rhombohedral lithium vanadium bismuth oxide Li2VBiO6 (space group R3, no. 146), on the lattice of Li2NbBiO6 by PBEsol => average nearest-neighbor distance 1.941 angstrom, mean V-site bond distance (CN = 6) 1.920 angstrom
trigonal Hg3Mg3SeTe5 (space group P3m1, no. 156) by PET-OMat-S (machine-learned potential) => c44 11.19 GPa, isotropic Poisson ratio (VRH) 0.334, vL (polycrystal) 3.057 km/s, speed of sound (shear waves, polycrystal) 1.526 km/s, elastic Debye temperature θD 156.7 K
orthorhombic tantalum tungsten oxide TaW3O8 (space group Pmmm, no. 47) by PBE => calculated density 10.36 g/cm3, average nearest-neighbor distance 2.000 angstrom, unit cell dimension a 2.751 angstrom, cell length b 7.073 angstrom, c-axis lattice parameter 7.088 angstrom, mean W-site bond distance (CN = 6) 2.040 angstrom
Li2Mn3GaO8 (space group R-3m) by r2SCAN => unit cell dimension a 5.701 angstrom, c-axis lattice parameter 14.34 angstrom, calculated density 4.644 g/cm3, average nearest-neighbor distance 1.923 angstrom, shortest bond length from Ga to its first coordination sphere 1.981 angstrom, maximum first-shell Ga–neighbour separation r_max 1.981 angstrom
rhombohedral gallium aluminum arsenide Ga2Al3As5 (space group R3m, no. 160) by LDA => hole effective mass (harmonic mean over directions) 0.164 m_0
2H-CuAlO2 (space group P63/mmc), at 8 GPa by PET-OMAD-S (machine-learned potential) => volume per atom 9.5 A^3/atom; vs measured: CuAlO2 (P63/mmc) at ambient pressure: volume 9.99 Å³/atom (diffraction)
TiVO4 (space group Pmn21) by revPBE => electronic DOS in a window of about ±0.4 eV centered on the Fermi energy 0.333 states/eV per atom, spin polarization near the Fermi level 97.45 %, largest atomic spin magnetic moment 1.010 Bohr magnetons
fluorite-type CoSi2 (space group Fm-3m), +1.5% biaxial strain in the (001) plane, other dimensions held by PBE => lowest zone-centre optic mode frequency (negative when imaginary) 300.3 cm⁻¹
monoclinic Ga3AlPAs3 (space group Cm, no. 8), +2.4% biaxial strain in the (010) plane by PBEsol+D3 => electron band mass 0.06 m_0
rhombohedral VCo3GeSi3 (space group R3, no. 146) by PBEsol => E_f -0.45 eV/atom
hexagonal Co6TaGeSi (space group P-6, no. 174), spins alternating (0001) planes by PBE => calculated band gap 0.00 eV
hexagonal hafnium titanium nitride HfTiN2 (space group P-6m2, no. 187) by rVV10 => calculated band gap 0.00 eV
rhombohedral B2NP (space group R3m, no. 160) by PET-OMAD-S (machine-learned potential) => volume per atom 8.7 A^3/atom
orthorhombic TiNb intermetallic (space group Cmmm, no. 65), +3% biaxial strain in the (010) plane by PET-MAD-S 1.6 (machine-learned potential) (remark: doubtful: it relaxed to a cell whose proportions differ from the given one's by over 8%) => volume per atom 18.0 A^3/atom
tetragonal cerium rhodium arsenide CeRh2As2 (space group P4/nmm, no. 129) by PBE => net magnetic moment μ 0.06 μ_B/atom
rhombohedral cadmium zinc oxide CdZn3O4 (space group R3m, no. 160) by r2SCAN => hole effective mass (harmonic mean over directions) 0.415 m_0
tetragonal indium aluminum phosphide InAlP2 (space group P-4m2, no. 115) by GFN1-xTB (tight binding) (remark: without LO-TO splitting) => top zone-centre optical mode 368 cm⁻¹
monoclinic tantalum niobium carbide Ta7NbC8 (space group C2/m, no. 12) by PBE => volume per atom 11.2 A^3/atom
monoclinic tungsten molybdenum silicide WMoSi4 (space group C2/m, no. 12), +3% uniaxial strain along [001] by PET-MAD-S 1.6 (machine-learned potential) => volume per atom 13.6 A^3/atom
orthorhombic SnGeSe2 (space group Pmn21, no. 31) by LDA+SOC => calculated minimum direct band gap 0.741 eV
orthorhombic barium lead zirconium oxide BaPbZr2O6 (space group Pmm2, no. 25) by RPBE => calculated band gap 3.45 eV
Bi5SbSe2Te7 (space group P3m1), -0.5% biaxial strain in the (0001) plane by GFN1-xTB (tight binding) => ΔE vs. the undeformed cell 0.279 meV/atom, average in-plane stress (tensile positive) -0.308 GPa
tetragonal V2O2Te (space group I41md, no. 109) by SCAN => net magnetic moment μ 0.66 μ_B/atom
ScPb2AsO6 (space group Fm-3m) by PBE => hole effective mass (harmonic mean over directions) 0.555 m_0